Simulation summary

formula & symmetry & case & functional & result & experiment \\
\hline
V-Ni compound V4Ni3 & P6/mmm & - & RPA@r²SCAN & formation enthalpy -0.2 eV/atom & - \\
yttrium gallium oxide (Y3GaO6) & Cmc21 & -1% biaxial strain in the (001) plane & HSE06 hybrid DFT & calculated energy gap 5.6 eV & unstrained Y3GaO6 (Cmc21): band gap = 5.49 eV (powder, UV-visible absorption) \\
Ba2LaO6Sb & R-3 & - & HSE06@PBE & calculated energy gap 5.9 eV & - \\
strontium titanium hydride (SrTiH4) & R-3m & at 2 GPa & r2SCAN meta-GGA & wavenumber of the lowest-lying optical phonon at the Brillouin zone centre (negative if imaginary) 130.7 cm^-1 & - \\
C2HgN2O2 & Cmce & at 3 GPa & HSE06+D3 & V/N 14 A^3/atom & - \\
Ti3TaCd2C2 & P3m1 & - & PBEsol+DMFT & largest screened d-shell local moment in the paramagnetic phase 0.125 μB; largest instantaneous d-shell magnetic moment 1.578 μB; quasiparticle mass renormalization 1.098 & - \\
magnesium mercury zinc sulfide (Mg2HgZnS4) & Cm & -1.5% biaxial strain in the (010) plane & DD-RSH-CAM & strong-absorption onset (α = 10 μm⁻¹) 3.743 eV; spectral reflectance at 589 nm 14.85 %; RI at 589 nm 2.254; k at 589 nm 0.000; RI at 193 nm 2.502; k at 193 nm 0.550 & - \\
ordered Sc0.25Al0.75N & R3m & -2.25% biaxial strain in the (11-20) plane & MACE-MPA-0 (machine-learned potential) & V/N 11 A^3/atom & - \\
Y-Pt-Pd compound Y2PtPd3 & R-3m & - & DFT-LDA & electronic density of states near the Fermi level (within about 0.2 eV) 0.527 states/eV per atom & - \\
Sr2Ca3Ni2 & C2/m & on the lattice of Sr2Ca3Pt2 & PET-OMat-S (machine-learned potential) & G_VRH 12.68 GPa; Hill Young's modulus E_H 32.10 GPa; ν_H 0.266; longitudinal sound velocity v_l (polycrystalline) 3.583 km/s; transverse wave speed c_T in a polycrystalline solid 2.023 km/s; θ_D^el 211.9 K & - \\
Sc3CoGaAl2SnGe & Ima2 & - & HSE06 hybrid DFT & V/N 18 A^3/atom & - \\
Ta3SiC & Cmcm & - & r²SCAN+rVV10+SOC & electronic density of states near the Fermi level (within about 0.2 eV) 0.402 states/eV per atom & - \\